Calculated properties

r2SCAN meta-GGA predicts that Y₃PdZn₃Si₂ [P6̄2m] has a resistivity from phonons at 300 K (in the basal plane) of 75.74 μΩ cm, a resistivity from phonons at 300 K (along c) of 53.20 μΩ cm, an electron-phonon coupling constant λ of 0.429 and an electrons' mean free path at 300 K of 4.279 nm.
HSE06 hybrid DFT gives wurtzite BAs [P6₃mc] (ε_[0001] = -4.5%, uniaxial) a calculated band gap of 1.45 eV. Measurements on unstrained BAs (cubic (zinc blende), F-43m) find a band gap of 1.82 eV (single crystal, 300 K, UV-visible absorption).
LDA+SOC predicts that PbCl₄ [C2/c] has a volume of 26.7 Å³ per atom. As measured, PbCl4 (C2/c) has a volume of 30.40 Å³/atom (150 K, diffraction).
MACE-MPA-0+D3(BJ) (machine-learned potential) predicts that orthorhombic CuGeO₃ (+1% (001) biaxial strain) (remark: not the ground state) has an energy relative to the unstrained cell of 1.077 meV/atom and a mean in-plane stress, positive in tension of 1.427 GPa.
MACE-MPA-0+D3(BJ) (machine-learned potential) gives RbCl₃ [R3̄m] a bulk modulus of 12 GPa.
PET-OMat-S (machine-learned potential) gives Co₅Pt [Cmmm] a bulk modulus of 154 GPa.
r2SCAN meta-GGA gives BeZn₄S₄Te [R3m] (ε_[112̄0] = -1.2%, uniaxial) a lowest optical phonon at the zone centre (negative if imaginary) of 37.63 cm⁻¹.
DFT-LDA predicts that PdCu2Sn2 [P-6m2] has a volume of 17.4 Å³ per atom.
r2SCAN meta-GGA predicts that MgRh₅ [R32] (+2.4% (0001) biaxial strain) has a strain normal to the (0001) plane of -1.792 %.
r2SCAN+rVV10 predicts that Sn₃Bi₂Se₆ [P3̄1m] has a formation energy of -0.36 eV per atom.
r2SCAN meta-GGA predicts that LaPbSOCl [Pm] has an electron effective mass of 1.19 electron masses.
WC gives WRh₂ [Cmcm] a density of states within about 0.2 eV of the Fermi level of 0.831 states/eV per atom.